First-principles data

| crystal | symmetry | case | method | remark | result | experiment |
|---|---|---|---|---|---|---|
| ZnTe | P6422 | at 2 GPa | TPSSh | - | calculated min. direct gap 1.299 eV | ZnTe (F-43m) at ambient pressure: band gap 2.39 eV (2 K) |
| tetragonal BeHg4Te5 | I-4 | - | HSEsol | - | calculated min. direct gap 0.537 eV | - |
| MgCd2HgS4 | P3m1 | - | DFT (LDA) | - | calculated min. direct gap 0.773 eV | - |
| rhombohedral K3TaSeTe3 | R3m | -1% uniaxial strain along [0001] | DFT-HSE06 | - | calculated min. direct gap 2.074 eV; hole effective mass (harmonic mean over directions) 0.707 m_e | - |
| Ag2SnS2Te | Cmc21 | +1.5% uniaxial strain along [100] | AM05 | doubtful: the gap is so narrow that the bands may be crossed or inverted | calculated min. direct gap 0.065 eV | - |
| RbMnSb | P4/nmm | - | evGW@r²SCAN | - | calculated min. direct gap 1.482 eV | - |
| monoclinic ordered AlAs0.125P0.375Sb0.5 | C2 | - | PBE0-1/3 | - | calculated min. direct gap 2.902 eV | - |
| In3AlSb2As2 | P3m1 | - | DFT-HSE06 | - | calculated min. direct gap 0.180 eV | - |